DFT results

WAl5 [P6322] / BLYP / mean atomic volume 16 A^3/atom
Zr4CuZnGa2 [R-3m] / SevenNet-0 (machine-learned potential) / mean atomic volume 18 A^3/atom
β-Ti3Au [Pm-3n] / EAM (force field) / mean atomic volume 18 A^3/atom [expt.: volume 16.54 Å³/atom (diffraction)]
Ti4In [Immm] / PBEsol / mean atomic volume 17 A^3/atom
TiAu2 [I4/mmm] / optPBE-vdW / mean atomic volume 17 A^3/atom [expt.: volume 16.74 Å³/atom (diffraction)]
ordered CsCdP0.5Sb0.5 [P4mm] / r2SCAN / mean atomic volume 33 A^3/atom
lead diselenide [I4/mcm] / PET-MAD-S 1.6 (machine-learned potential) / mean atomic volume 27 A^3/atom
niobium gallium carbide [R3m] / PET-MAD-S 1.6 (machine-learned potential) / mean atomic volume 14 A^3/atom
ZrNbC [P-3m1], 2/2 SL / SCAN+rVV10 / mean atomic volume 15 A^3/atom
ordered Zn0.5Cd0.5S [P4/mmm], 3/3 SL / SevenNet-l3i5 (machine-learned potential) / mean atomic volume 19 A^3/atom
CdY3Al2 [P4/mmm] / HISS / mean atomic volume 24 A^3/atom
Sc2HfTl [P4/mmm] / r2SCAN / mean atomic volume 23 A^3/atom
chalcopyrite copper gallium sulfide / HSE06 / mean atomic volume 19 A^3/atom [expt.: volume 18.72 Å³/atom (diffraction)]
ordered Mo0.5W0.5Ge2 [Cmme], 2/2 SL / r²SCAN-L / mean atomic volume 15 A^3/atom
CdSc2O [R-3m] / HISS / mean atomic volume 17 A^3/atom
Cr2Ru2Fe2InGa [P-4m2], 1 + 1 superlattice / PBEsol / mean atomic volume 13 A^3/atom